Simulation summary

| Compound | Symmetry | Case | Theory | Remark | ω_max(Γ) [cm⁻¹] | measured |
|---|---|---|---|---|---|---|
| ordered AlP0.8Sb0.2 | I-4 | - | PET-OMat-S (machine-learned potential) | without LO-TO splitting | 416 | - |
| ordered Ga0.2Al0.8N | I4/m | - | SevenNet-l3i5 (machine-learned potential) | without LO-TO splitting | 688 | - |
| VWS4 | Amm2 | - | r2SCAN+D3(BJ) | without LO-TO splitting | 449 | - |
| Mg2CdZnTe4 | Amm2 | - | PET-OMAD-S (machine-learned potential) | without LO-TO splitting | 261 | - |
| La2AgAu | R3m | - | PBEsol | without LO-TO splitting | 116 | - |
| HgSn4SeTe4 | I4mm | constrained to the PbSn4SeTe4 lattice | PBEsol | doubtful: the cells may differ in a second way, such as a distortion that only some of them made, so their differences needn't come from the stated change; without LO-TO splitting | 121 | - |
| Na2SiSeO6 | R3 | (11-20) in-plane biaxial strain of +2.25% | r2SCAN | without LO-TO splitting | 772 | - |
| V2WSi6 | C222 | - | HSE06 | without LO-TO splitting | 471 | - |
| SrPdZn4 | F-43m | - | SevenNet-0 (machine-learned potential) | without LO-TO splitting | 226 | - |
| Cu3AsS4 | P-43m | at 0.5 GPa | r2SCAN | without LO-TO splitting | 328 | - |
| chalcopyrite lithium indium diselenide | - | - | r2SCAN+D4 | without LO-TO splitting | 355 | - |
| SrPbHf2O6 | Imm2 | - | r2SCAN | without LO-TO splitting | 811 | - |
| CaAu2AgZn2 | P-3m1 | - | HSE03 | without LO-TO splitting | 185 | - |
| LiInS2 | P-4m2 | - | PET-MAD-S 1.6+D3(BJ) (machine-learned potential) | without LO-TO splitting | 390 | LiInS2 (Pna21): highest zone-centre phonon = 400.4 cm⁻¹ (single crystal, polarized infrared reflectivity fit) |
| LaZn2Al2 | P4/mmm | - | r2SCAN | without LO-TO splitting | 298 | - |
| Ge2Si3C2 | R3m | pressurized to 6 GPa | r2SCAN | without LO-TO splitting | 807 | - |
| V7Mo | I4/mmm | - | r2SCAN | without LO-TO splitting | 283 | - |
| CsRbK2Se2 | P4mm | - | PET-MAD-S 1.6 (machine-learned potential) | without LO-TO splitting | 154 | - |
| NaLi3Sr2S4 | Cm | - | PBEsol | without LO-TO splitting | 382 | - |
| LaLuZrGa2 | I-4m2 | pressurized to 4 GPa | HSE06 | without LO-TO splitting | 230 | - |
| Ca2ZrO4 | Pbam | - | r2SCAN+D3(BJ)-ATM | without LO-TO splitting | 657 | - |
| Au2SiS3 | Cc | - | r2SCAN | without LO-TO splitting | 579 | - |
| Sn4STe3 | R-3m | - | PBEsol | without LO-TO splitting | 184 | - |
| Ti2MoAl | P4/mmm | - | r2SCAN | without LO-TO splitting | 320 | - |
| monoclinic tungsten trioxide | P21/c | - | HSE06 | doubtful; without LO-TO splitting | 1115 | - |
| AuGaS2 | I-42d | - | r2SCAN | without LO-TO splitting | 354 | - |
| Be2Sn2PAs3 | C2 | +3% biaxial (001) strain at constant perpendicular cell length | PBEsol | without LO-TO splitting | 497 | - |
| antifluorite lithium telluride | - | (001) in-plane biaxial strain of -1% | rev-vdW-DF2 | without LO-TO splitting | 322 | - |
| ordered Si0.125Ge0.875 | P-4m2 | pressurized to 2 GPa | PET-MAD-S 1.6 (machine-learned potential) | without LO-TO splitting | 396 | - |
| Mg2NCl | P63/mmc | - | r2SCAN | without LO-TO splitting | 601 | - |
| MgOCl | C2/m | - | r2SCAN+D3(BJ) | without LO-TO splitting | 959 | - |
| Ta2O5 | C2/m | at 12 GPa | PBEsol | without LO-TO splitting | 1031 | - |